Calculated properties

Calculations on GaAlBi2 (P3m1) with DFT-PBEsol (remark: doubtful) yield a near-Fermi-level density of states (DOS, window half-width ≈ 0.2 eV) of 0.043 states/eV per atom.
With GFN1-xTB (tight binding), we obtain for SnSi4CGe4 (#160) (at a pressure of 4 GPa) a near-Fermi-level density of states (DOS, window half-width ≈ 0.2 eV) of 0.142 states/eV per atom.
Calculations on CuGaTe2 (copper gallium telluride) (#123) with DFT-PBEsol yield a near-Fermi-level density of states (DOS, window half-width ≈ 0.2 eV) of 0.454 states/eV per atom and an avg. Fermi velocity v_F of 7.790 10⁵ m/s.
Calculations on Ru3Pt (Pm-3m) with rev-vdW-DF2 yield a near-Fermi-level density of states (DOS, window half-width ≈ 0.2 eV) of 1.026 states/eV per atom, an avg. Fermi velocity v_F of 5.722 10⁵ m/s, a Voigt–Reuss–Hill shear modulus of 196.0 GPa, an E_Hill of 487.4 GPa, an elastic stiffness coefficient c11 of 512.9 GPa and an elastic stiffness coefficient c12 of 218.1 GPa.
Calculations on NiPt3SiGe3 (#6) with DFT-PBEsol yield a near-Fermi-level density of states (DOS, window half-width ≈ 0.2 eV) of 0.292 states/eV per atom.
Calculations on VPt2Se4Te2 (P-3m1) (at 4 GPa) with MS2 yield a near-Fermi-level density of states (DOS, window half-width ≈ 0.2 eV) of 0.316 states/eV per atom, a spin polarisation of the electronic states near the Fermi level of 45.73 % and a maximum spin magnetic moment on a single atom of 1.753 μ_B.
Calculations on Sn3SSe2 (#164) (at the lattice parameters of Pb3SSe2) with r2SCAN+rVV10 yield a near-Fermi-level density of states (DOS, window half-width ≈ 0.2 eV) of 0.344 states/eV per atom.
With DFT-PBE, we obtain for WMoGe2Si2 (C2/m) (+1.5% biaxial strain in the (010) plane) a near-Fermi-level density of states (DOS, window half-width ≈ 0.2 eV) of 0.176 states/eV per atom.
With RPBE, we obtain for RuMnVTi (#99) a near-Fermi-level density of states (DOS, window half-width ≈ 0.2 eV) of 0.299 states/eV per atom and an avg. Fermi velocity v_F of 4.118 10⁵ m/s.
With DFT-PBE, we obtain for SnSrAu2O4 (#164) (remark: doubtful) a near-Fermi-level density of states (DOS, window half-width ≈ 0.2 eV) of 0.705 states/eV per atom.
With BLYP, we obtain for Bi2SnSr (#139) (ε_[110] = -0.8%, uniaxial) (remark: doubtful: it relaxed to a cell whose proportions differ from the given one's by over 8%) a near-Fermi-level density of states (DOS, window half-width ≈ 0.2 eV) of 0.429 states/eV per atom, a strain energy E_s of 0.187 meV atom⁻¹ and a σ_uniaxial (tensile > 0) of -0.215 GPa.
With DFT-PBE, we obtain for a sheet of FeI2 (+2.4% biaxial strain in its plane) a near-Fermi-level density of states (DOS, window half-width ≈ 0.2 eV) of 1.204 states/eV per atom, a spin polarisation of the electronic states near the Fermi level of -100 %, a maximum spin magnetic moment on a single atom of 3.469 μ_B, a strain energy E_s of 6.962 meV atom⁻¹ and an avg. in-plane σ_2D (tension > 0) of 0.915 N/m.
As measured, AlPd (Pm-3m) has a melting point of 1918 K. Calculations on CsCl-type AlPd with DFT-r2SCAN yield a near-Fermi-level density of states (DOS, window half-width ≈ 0.2 eV) of 0.301 states/eV per atom, an avg. Fermi velocity v_F of 10.94 10⁵ m/s and a temperature of fusion (T_fus) of 1770 K.
Calculations on a nanosheet of WSnS4 with rSCAN yield a near-Fermi-level density of states (DOS, window half-width ≈ 0.2 eV) of 0.294 states/eV per atom.
With SCAN, we obtain for PtNiGe2 (Pmc21) (+1.2% biaxial strain in the (001) plane) a near-Fermi-level density of states (DOS, window half-width ≈ 0.2 eV) of 0.287 states/eV per atom.
Calculations on ordered Ta0.5Nb0.5SF2 (#123) (ε_[100] = -3%, uniaxial) with revPBE yield a near-Fermi-level density of states (DOS, window half-width ≈ 0.2 eV) of 0.417 states/eV per atom.
With TPSS, we obtain for RuRhAl2 (P4/mmm) (+2% uniaxial strain along [110]) a near-Fermi-level density of states (DOS, window half-width ≈ 0.2 eV) of 0.434 states/eV per atom and an avg. Fermi velocity v_F of 5.158 10⁵ m/s.
Calculations on SnMnNSb (#156) with DFT-PBE (remark: doubtful) yield a near-Fermi-level density of states (DOS, window half-width ≈ 0.2 eV) of 0.309 states/eV per atom and a spin polarisation of the electronic states near the Fermi level of 22.27 %.
Calculations on ThAu2Ge2 (P4/nmm) with DFT-r2SCAN (remark: doubtful) yield a near-Fermi-level density of states (DOS, window half-width ≈ 0.2 eV) of 0.292 states/eV per atom.
Calculations on Sn2Ni2CuAg3 (#6) (ε_[001] = +2%, uniaxial) with DFT (LDA) (remark: doubtful: the average over energy may be far from the value at the Fermi level itself, and can even change the other way) yield a near-Fermi-level density of states (DOS, window half-width ≈ 0.2 eV) of 0.460 states/eV per atom.
With DFT-PBE, we obtain for Y2Sr2CP2 (#187) a near-Fermi-level density of states (DOS, window half-width ≈ 0.2 eV) of 0.205 states/eV per atom.
Calculations on Pd2CoFe (#65) with DFT (LDA) yield a near-Fermi-level density of states (DOS, window half-width ≈ 0.2 eV) of 1.044 states/eV per atom, an avg. Fermi velocity v_F of 2.696 10⁵ m/s, a spin polarisation of the electronic states near the Fermi level of -72.95 % and a maximum spin magnetic moment on a single atom of 2.972 μ_B.
With DFT-PBE, we obtain for PbGaAu2Li4 (#160) (-1% (10-10) biaxial strain) a near-Fermi-level density of states (DOS, window half-width ≈ 0.2 eV) of 0.287 states/eV per atom, a strain energy E_s of 0.981 meV atom⁻¹ and a mean in-plane stress σ_∥ (positive = tensile) of -0.804 GPa.
With DFT-PBEsol, we obtain for SmSbTe (#129) a near-Fermi-level density of states (DOS, window half-width ≈ 0.2 eV) of 3.120 states/eV per atom, a spin polarisation of the electronic states near the Fermi level of 84.73 % and a maximum spin magnetic moment on a single atom of 5.313 μ_B.
Calculations on MoP (molybdenum phosphide) (#187) (at a pressure of 1.5 GPa) with DFT-PBE yield a near-Fermi-level density of states (DOS, window half-width ≈ 0.2 eV) of 0.394 states/eV per atom and an avg. Fermi velocity v_F of 6.158 10⁵ m/s.
Calculations on Nb2CN (P-3m1) (+1% biaxial strain in the (0001) plane) with LAK yield a near-Fermi-level density of states (DOS, window half-width ≈ 0.2 eV) of 0.454 states/eV per atom, a strain energy E_s of 4.239 meV atom⁻¹ and a mean in-plane stress σ_∥ (positive = tensile) of 6.258 GPa.
Calculations on ordered Sn0.4Si0.6 (#44) with DFT (LDA) yield a near-Fermi-level density of states (DOS, window half-width ≈ 0.2 eV) of 0.045 states/eV per atom.
Calculations on TaP (tantalum phosphide) (#187) with optB88-vdW yield a near-Fermi-level density of states (DOS, window half-width ≈ 0.2 eV) of 0.154 states/eV per atom, an avg. Fermi velocity v_F of 3.991 10⁵ m/s, a Voigt–Reuss–Hill shear modulus of 124.4 GPa, an E_Hill of 308.6 GPa, an elastic stiffness coefficient c11 of 289.7 GPa and an elastic stiffness coefficient c12 of 115.9 GPa.
With DFT (LDA), we obtain for Hf2Si2PI (#99) (remark: doubtful) a near-Fermi-level density of states (DOS, window half-width ≈ 0.2 eV) of 0.198 states/eV per atom.
Calculations on PbNa (#221) with optB88-vdW yield a near-Fermi-level density of states (DOS, window half-width ≈ 0.2 eV) of 0.456 states/eV per atom, an avg. Fermi velocity v_F of 10.94 10⁵ m/s and a total-energy difference E − E_P4/mmm of -3.71 meV atom⁻¹.
Calculations on ordered Hg0.5Zn0.5Te (#166) (at the lattice parameters of PbZnTe2) with DFT-r2SCAN yield a near-Fermi-level density of states (DOS, window half-width ≈ 0.2 eV) of 0.649 states/eV per atom and an avg. Fermi velocity v_F of 5.046 10⁵ m/s.
Calculations on RuNi (#123) with DFT-r2SCAN yield a near-Fermi-level density of states (DOS, window half-width ≈ 0.2 eV) of 1.197 states/eV per atom and an avg. Fermi velocity v_F of 4.256 10⁵ m/s.